Pt6Au5Zn (#187), (10-10)-plane biaxial strain: -0.8% by PBEsol → density of states within about 0.4 eV of the Fermi energy 0.535 states/eV per atom, E_strain 2.075 meV per atom, direction-averaged in-plane stress σ_ip (positive for tension) -2.713 GPa
rock-salt hafnium nitride (#225) by PET-OMAD-S (machine-learned potential) → cell volume per atom 11.4 Å³/atom; vs experiment: volume = 11.53 Å³/atom (diffraction)
InGaSe2, sheet, +3.2% uniaxial strain along a shortest lattice vector by PET-OMAD-S (machine-learned potential) → E_strain 4.919 meV per atom, uniaxial stress (tension positive) 1.519 N/m
bcc copper, at 9 GPa by GFN1-xTB (tight binding) → cell volume per atom 12.8 Å³/atom; vs experiment: Cu (Fm-3m) at ambient pressure: volume = 11.81 Å³/atom (diffraction)
GaAlNSb (#160) by r²SCAN+rVV10 → length of lattice vector a 3.136 Å, cell length c 26.08 Å, density ρ 5.214 g/cm³, avg. NN distance r_NN 2.103 Å
CaMnBi2 (#119) by PBEsol → length of lattice vector a 4.447 Å, cell length c 21.09 Å, density ρ 8.168 g/cm³, avg. NN distance r_NN 3.003 Å, shortest bond length from Bi to its first coordination sphere 2.776 Å, distance from Bi to its farthest first-shell neighbor 3.392 Å
HfNbSi2C4 (#156), [0001] axis strained uniaxially by -1.5% by PBEsol → cell volume per atom 12.5 Å³/atom
ordered PbS0.125Se0.875 (#38), [100] axis strained uniaxially by +2% by rev-vdW-DF2 → length of lattice vector a 12.57 Å, unit-cell parameter b 8.668 Å, cell length c 8.672 Å, density ρ 7.881 g/cm³, avg. NN distance r_NN 3.039 Å, shortest bond length from S to its first coordination sphere 2.957 Å
ReNa2Cl6 (#148), with the lattice vectors of ReAg2Cl6 by HSE06@PBE → magnetic moment per atom 0.33 μ_B/atom
vacancy-ordered double perovskite K2PtBr6 (Fm-3m), +3% biaxial strain in the (001) plane, other dimensions held by LDA → avg. NN distance r_NN 2.711 Å, shortest bond length from Br to its first coordination sphere 2.460 Å, distance from Br to its farthest first-shell neighbor 2.462 Å
ordered In0.5Ga0.5Sb (#156), [1-100] axis strained uniaxially by +1.5% by PBE → lowest zone-centre optic mode frequency (negative when imaginary) 31.95 cm-1
argutite (germania) by PBE → cell volume per atom 9.8 Å³/atom; vs experiment: volume = 9.23 Å³/atom (diffraction)
AuMn (#221) by PBEsol (remark: not the ground state) → cell volume per atom 15.7 Å³/atom
BaSrTi2O6 (Pm) by revTPSS → electron effective mass m* 0.74 mₑ
V2Al (P42/mnm), -3.6% biaxial strain in the (001) plane by PET-OMat-S (machine-learned potential) → E_strain 30.40 meV per atom, direction-averaged in-plane stress σ_ip (positive for tension) -10.49 GPa
MgCdTe2 (P-4m2), -2.4% uniaxial strain along [001] by PBE+D3(BJ) → cell volume per atom 34.2 Å³/atom